- B1 ZnO: DFT (PBEsol) a 4.266 Å; vs measured: a = 4.28 Å (powder, energy-dispersive synchrotron X-ray diffraction)
- BaW6O18 in P6mm, No. 183, ε_biax = +3% in the (0001) plane, all other strains zero: DFT (PBEsol) average distance from each atom to its closest neighbor 1.966 Å, minimum distance from O to its nearest neighbors 1.889 Å, longest O–X distance (X = first-shell neighbor) 1.975 Å
- MgZn2Se3 in Imm2, No. 44: DFT-LDA hole eff. mass (directional harmonic avg.) 0.294 m₀, shear modulus (VRH average) 23.55 GPa, polycrystalline Young's modulus (Hill) 62.89 GPa, ν_VRH 0.335, longitudinal sound velocity v_l (polycrystalline) 4.480 km s⁻¹
- Ge3Si in R3m, No. 160: GFN1-xTB (tight binding) min. optical phonon freq. at Γ (imag. as negative) 57.32 cm⁻¹
- hexagonal close-packed Pd: r2SCAN meta-GGA V/N 15.0 Å^3/atom; vs measured: Pd (Fm-3m): volume 14.71 Å³/atom (diffraction)
- CoPdNi2 in C2/m, No. 12, +2% [100] uniaxial strain: DFT (PBE) computed electronic band gap 0.00 eV
- LiTiCo6C2 in P4/mmm: r2SCAN meta-GGA density of states N(E) averaged over approximately E_F ± 0.2 eV 0.440 states/eV per atom, spin polarization near the Fermi level -11.36 %, largest local spin magnetic moment μ_spin 1.605 μ_B
- Na2TaNbO6 in Amm2, No. 38, +2.4% [010] uniaxial strain: DFT (PBE) longest Ta–X distance (X = first-shell neighbor) 2.108 Å, ⟨ε_⊥⟩ -0.628 %
- Bi2InGaO6 in P-6m2, No. 187: DFT (PBE) K_0 134 GPa
- In2Ga3Sc3N8 in Pm, No. 6: DFT-LDA computed direct band gap 1.338 eV
- Hg3Zn3SSe5 in P3m1, No. 156: Stillinger-Weber (force field) shear modulus (VRH average) 24.49 GPa, polycrystalline Young's modulus (Hill) 65.08 GPa, c11 100.5 GPa, c12 48.94 GPa, c13 42.80 GPa, c33 100.6 GPa
- YScAl2O6 in Imm2: DFT (PBEsol) (remark: without LO-TO splitting) top zone-centre optical mode 759 cm⁻¹
- GeSi3 in P3m1, No. 156: SevenNet-l3i5 (machine-learned potential) min. optical phonon freq. at Γ (imag. as negative) 108.4 cm⁻¹
- InBBi2 in R3m: DFT (PBEsol) formation enthalpy 0.55 eV per atom
- VReS2Se2 in P3m1: PBE+D3(BJ) V/N 17.5 Å^3/atom
- AgCu2Ge in F-43m, at 6 GPa: r2SCAN meta-GGA a 6.021 Å, theoretical density 9.362 g cm⁻³, average distance from each atom to its closest neighbor 2.607 Å, mean Ge-site bond distance (CN = 8) 2.607 Å
- HfZrSe6, 2D sheet, isotropic in-plane strain of +2%: PET-OMAD-S (machine-learned potential) strain energy 5.900 meV/atom, average in-plane stress σ_2D (+ tensile, − compressive) 1.849 N/m
- NaBiZr2O6 in P4/mmm, No. 123: DFT (PBE) (remark: doubtful: it includes the strain energy of another functional's geometry) formation enthalpy -2.47 eV per atom
- InGaPAs in R3m, No. 160: r2SCAN+D3(BJ) (remark: doubtful: it includes the strain energy of another functional's geometry) formation enthalpy -0.40 eV per atom
- Be4ReGa in F-43m, No. 216, +2% [111] uniaxial strain: SevenNet-l3i5 (machine-learned potential) V/N 10.1 Å^3/atom
- CdHgZnS3 in P3m1, No. 156, under biaxial strain of -2% in the (0001) plane: PET-MAD-S 1.6 (machine-learned potential) V/N 23.0 Å^3/atom
- RhTa3O8 in P2/m, No. 10: MACE-MPA-0 (machine-learned potential) min. optical phonon freq. at Γ (imag. as negative) 53.50 cm⁻¹
- AgHg2GaO4 in P2/m, No. 10: MACE-MPA-0 (machine-learned potential) V/N 15.3 Å^3/atom
- InGa3Sb4 in Amm2, No. 38, 1 GPa: PET-OMat-S (machine-learned potential) V/N 30.9 Å^3/atom
- Al3GaO6 in R3: DFT-LDA conduction-band effective mass 0.38 m₀
- InGaAlAs3 in P3m1, No. 156, under biaxial strain of -3% in the (0001) plane: B3LYP computed electronic band gap 1.02 eV
- marcasite-type FeSe2 in Pnnm, -1.5% uniaxial strain along [001]: DFT (PBE) (remark: doubtful) min. optical phonon freq. at Γ (imag. as negative) 143.6 cm⁻¹
- InAs in Immm, No. 71: DFT (PBEsol) Debye temperature from elastic constants 234.7 K; vs measured: InAs (zincblende, F-43m): Debye temperature 251 K (calorimetric, low-temperature limit)
- Ga7YP8 in P3m1, No. 156: RPBE conduction-band effective mass 0.14 m₀
- Cs2PbZnBr6 in P4/mmm: r2SCAN meta-GGA hole eff. mass (directional harmonic avg.) 0.232 m₀
- YAl2Si2 in P-3m1: r2SCAN meta-GGA V/N 20.0 Å^3/atom; vs measured: volume 20.06 Å³/atom (diffraction)
- In3Ga2AlP6 in Cm, No. 8: r2SCAN meta-GGA hole eff. mass (directional harmonic avg.) 0.233 m₀